First-principles data

At the evGW0@r²SCAN level, Cd8S6TeSe in Pm shows a calculated band gap E_g of 1.96 eV. At the r2SCAN level, GeSi5C2 in Pmm2 (+2.4% uniaxial strain along [100]) shows a mean atomic volume of 15.1 A^3/atom. According to PET-OMat-S (machine-learned potential), VNi2Pd in #123 has a mean atomic volume of 12.5 A^3/atom. According to HSE06, Ir3PtAl4 in #47 has a density of states N(E) averaged over approximately E_F ± 0.2 eV of 0.175 states/eV per atom. According to PET-OMAD-S+D3(BJ) (machine-learned potential), orthorhombic CsPbBr3 in #62 (+2.4% [100] uniaxial strain) has an energy relative to the unstrained structure of 0.925 meV atom⁻¹ and a uniaxial stress σ (positive in tension) of 0.352 GPa. At the WC level, Pd3FeAg2 in #123 shows a net magnetic moment μ of 0.63 μ_B/atom. Experimentally, Ti3Au (Pm-3n) has a volume of 16.54 Å³/atom (diffraction). According to MACE-MPA-0 (machine-learned potential), β-Ti3Au in #223 has a mean atomic volume of 16.5 A^3/atom. At the HSE06 level, LaAgOSe in P4/nmm (-1% uniaxial strain along [001]) shows a calculated band gap E_g of 2.17 eV. At the r2SCAN level, InScO3 in #161 (remark: without LO-TO splitting) shows a highest optical phonon frequency at Γ of 636 cm-1. At the PBEsol level, chalcopyrite CuGaTe2 (+0.75% [001] uniaxial strain) shows a mean atomic volume of 26.8 A^3/atom. According to PBEsol, Sc2InGa3N6 in P-3m1 has a compression modulus of 212 GPa. According to r2SCAN, CaYCuAl in F-43m (on the lattice of CaYCuGa) has a min. optical phonon freq. at Γ (imag. as negative) of 77.58 cm-1. According to HSE12, Cs3Rb3Cl2Br4 in C2 has a polycrystalline transverse sound velocity of 1.381 km s⁻¹ and a Θ_D (elastic) of 130.0 K. At the r2SCAN level, LaAu2ZnAl2 in #164 (same cell size and shape as LaAu2ZnGa2) shows a phonon-limited basal-plane resistivity at room temperature of 26.24 μΩ cm, a phonon resistivity ρ_ph parallel to c at room temperature of 84.61 μΩ cm, a λ_ep of 0.901 and an electron mean free path (EMFP) at room temperature of 4.487 nm. At the r2SCAN level, NbMo3CN in #44 shows a λ_ep of 0.445 and an electron mean free path (EMFP) at room temperature of 5.286 nm. According to optB86b-vdW, Hf3C2N in #164 has a formation energy of -1.44 eV atom⁻¹. According to PBEsol, HgCu4 in I4/m (-2% uniaxial strain along [110]) has a min. optical phonon freq. at Γ (imag. as negative) of 108.3 cm-1. According to PBEsol, Ti2AlN in #194 has a min. optical phonon freq. at Γ (imag. as negative) of 106.0 cm-1. According to LDA, CdZn2Se3 in P3m1 has a mean atomic volume of 23.6 A^3/atom. At the r2SCAN level, Ba3NiO4 in #167 (+2.4% [11-20] uniaxial strain) (remark: without LO-TO splitting) shows a highest optical phonon frequency at Γ of 602 cm-1. According to HSE06, MgNiPd2 in #123 has a compression modulus of 137 GPa. At the LAK level, AlGa2NAs2 in #44 (remark: doubtful: the gap is so narrow that the bands may be inverted) shows an average electron effective mass of 0.08 mₑ. According to HSE06, Cs2Bi2O5 in #1 (-2.25% [100] uniaxial strain) has a calculated minimum direct band gap of 2.468 eV. According to r2SCAN, Ag2RbPS4 in I-42m (on the lattice of Na2RbPS4) has a nearest-neighbor distance averaged over all atoms of 2.422 angstrom and a mean distance d_avg of the 4 nearest atoms from the Ag site of 2.764 angstrom.